r2SCAN+rVV10, from the optical spectrum gives NdAgSb₂ [P4/nmm] (wavelength: 633, thickness: 10) an intraband plasma frequency of 4.59 eV.

r2SCAN+rVV10 gives CsCuCdTe2 [I-4m2] a calculated density of 5.97 g cm⁻³, a ΔE vs. competing phases of 48 meV atom⁻¹ and a cohesive energy of the solid of 2.90 eV/atom.

PBEsol, quasi-harmonic to first order predicts that SrPmAlO₄ [I4mm] has a PBEsol mean coefficient of linear thermal expansion (CLTE) between 300 and 1000 K of 13.3 ×10⁻⁶ K⁻¹, an average linear thermal expansion coefficient at 300 K (PBEsol) of 11.8 ×10⁻⁶ K⁻¹ and a Grüneisen γ (PBEsol, 300 K) of 2.09.

r2SCAN with the coupling to phonons gives BaNb₄O₆ [P4/mmm] an electronic heat capacity coefficient γel (r2SCAN functional) of 6.64 mJ/(mol K²).

r2SCAN with independent particles and r2SCAN's gap, at long wavelengths gives Zn₂SnGeAs₄ [I4̄] an IPA birefringence Δn(0) in the static limit of 0.007 and a static refractive index in the independent-particle approximation of 3.76.

G₀W₀@r2SCAN gives BaZrO₂F₂ [Cmc2₁] a min. Eg^dir (G0W0, r2SCAN start) of 7.00 eV and an Eg,dir − Eg (G0W0 on r2SCAN) of 0.40 eV.

optB86b-vdW predicts that ScSbSi2Te6 [R3] has a calculated density of 5.25 g cm⁻³ and a ΔE vs. competing phases of -22 meV atom⁻¹.

r2SCAN+rVV10 with independent particles and HSE06's gap, where absorption reaches 1 per μm gives BaCuScTe3 [Cmcm] (remark: by direct transitions alone, 0.44 eV above the indirect gap) a photon energy at which the absorption coefficient reaches 1 μm⁻¹ of 1.30 eV.

a learned potential, quasi-harmonic to first order, on a structure that the potential relaxed and DFT didn't predicts that LaB₂C₄ [Cmmm] has a thermal expansion coefficient along the c axis at 300 K from a machine-learned potential of 11.6 ×10⁻⁶ K⁻¹.

r²SCAN predicts that MgAlSb [I4/mmm] (wavelength: 532, thickness: 10) has a lowest of the three principal plasma energies of 3.67 eV, a first plasmon energy of 14.90 eV and an energy width of the hyperbolic regime of 0.00 eV.

DFT-LDA predicts that RbAuZn₂ [R3̄m] has a mean atomic volume of 25.3 Å3/atom.

r2SCAN+rVV10, for the best-conducting or the mean polarisation predicts that Zr₂CBi₂ [P3̄m1] has a first plasmon energy Ep (best-conducting or mean polarisation) of 16.25 eV.

r2SCAN+rVV10 predicts that Ba₂BiN [Cmcm] has a calculated density of 6.79 g cm⁻³, a ΔE vs. competing phases of 297 meV atom⁻¹, a cohesive energy of the solid of 3.68 eV/atom and a DOS(EF) of 0.22 per eV per atom.

r2SCAN+rVV10 gives CsAuSe₃ [C2/c] a mean atomic volume of 31.0 Å3/atom. When it is measured, the volume is 31.67 Å³/atom (diffraction).

HSE gives tetragonal calcium wolframate an enthalpy of formation of -2.67 eV/atom. Measurements on it find a formation enthalpy of -1645.2 kJ/mol (scheelite, 298 K).

r2SCAN+rVV10 gives beta-cadmium indium selenide [I4̄] a calculated density of 5.46 g cm⁻³, a ΔE vs. competing phases of -25 meV atom⁻¹ and a cohesive energy of the solid of 3.20 eV/atom. Experiment gives it a density of 5.54 g/cm³ (β).

r²SCAN predicts that Ba₂NdAlO₅ [P2₁] has an enthalpy of formation of -3.25 eV/atom.

r2SCAN+rVV10 predicts that LiAlI₄ (lithium aluminum iodide) [Pmn2₁] has a calculated density of 4.15 g cm⁻³, a ΔE vs. competing phases of 36 meV atom⁻¹ and a cohesive energy of the solid of 2.81 eV/atom.

GGA-PBEsol predicts that KTcO₃ [Pm3̄m] has a calculated density of 5.33 g cm⁻³ and a DOS(EF) of 0.36 per eV per atom.

r2SCAN+rVV10 gives Hg₂Zn₂(SO₄)₃ [Cmcm] an enthalpy of formation of -1.41 eV/atom.

r2SCAN+rVV10 gives Cu₃Se₂S [Cmcm] a computed energy gap of 0.00 eV.

r²SCAN gives Sr₂ZrGeO₆ [I4/m] a calculated density of 5.82 g cm⁻³, a ΔE vs. competing phases of 3 meV atom⁻¹ and a cohesive energy of the solid of 6.07 eV/atom.

RPBE against the same mixture predicts that Pd3ZnIn2 [P-3m1] (compare: mixture) has a RPBE formation energy with respect to the mixture of competing phases of 25 meV atom⁻¹.

r2SCAN+U predicts that wolframite-type iron orthovanadate has an enthalpy of formation of -2.04 eV/atom. Experimentally, FeVO4 (P-1) has a formation enthalpy of -277.72 kcal/mol, or -2.0072 eV/atom (298 K).

HSE gives HfOBr₂ [Immm] a computed direct band gap of 3.64 eV.

r2SCAN+rVV10 predicts that Ag2SrSiSe4 [I222] has a maximum eigenvalue of the hole effective-mass tensor of 0.66 m_0, an energy separation between the highest and second-highest valence bands at the VBM k-point of 1.82 eV, a closest approach in energy of the next band to the lowest conduction band in the vicinity of the CBM of 1.50 eV, a smallest separation ΔE_min to the next band for near-edge hole states of 1.70 eV and an electron Fermi surface complexity factor of 1.1.

GGA-PBEsol predicts that V₁₄OsSb [Pm3̄m] has a mean linear thermal expansion coefficient at 300 K (full QHA, PBEsol) of 7.8 ×10⁻⁶ K⁻¹ and a fraction of the positive thermal expansion canceled by negative-Grüneisen modes at 300 K (PBEsol) of 0.0 %.

HSE predicts that Na2BaMgBi2 [Pmc21] has a computed energy gap of 0.71 eV.

r2SCAN+rVV10 predicts that CsLiS [P4/nmm] has an enthalpy of formation of -1.42 eV/atom.

r2SCAN+rVV10 predicts that KBr₃ (potassium tribromide) [P3₁21] has an enthalpy of formation of -1.00 eV/atom.

r²SCAN predicts that Mg₃Hg₄Sn [P4/mmm] has a mean atomic volume of 21.9 Å3/atom.

derived from a switching path (energies and Berry phases in r2SCAN) gives NaLiMg₂Cl₆ [R3] a ratio of the ideal switching field to the depolarizing field P/ε0 of 6.59 % and a polar well depth as a percentage of the barrier height of 100 %.